C33, by material and method

PbFCl-type SrClF: experiment: 76.8 GPa (ultrasonic and Brillouin scattering) | calculated: PBE0 69.1 GPa; LDA 91.3 GPa; LAK 84.3 GPa; PBE 63.97 GPa; HSE06 68 GPa
hcp Co: experiment: 358.1 GPa (hcp, single crystal, 298 K, adiabatic) | calculated: LDA 507.3 GPa; SevenNet-0 (machine-learned potential) 209.1 GPa; rVV10 412 GPa; revPBE+D3 463 GPa; PBEsol 468.7 GPa
h-BN (P63/mmc): experiment: 32 GPa (hexagonal); 27 GPa (hexagonal layered, inelastic x-ray scattering); 35.6 GPa (hexagonal); 18.7 GPa (hexagonal, pyrolytic) | calculated: r2SCAN+rVV10 37.2 GPa; rev-vdW-DF2 36.2 GPa; LDA 29.63 GPa; GFN1-xTB (tight binding) 10.65 GPa
wurtzite ZnS (P63mc): experiment: 140 GPa (single crystal, ultrasonic); 140.8 GPa; 138 GPa (single crystal, ultrasonic) | calculated: HSE06 143 GPa; PBE 136 GPa; PBEsol 150.4 GPa; LDA 164.7 GPa; r2SCAN 152 GPa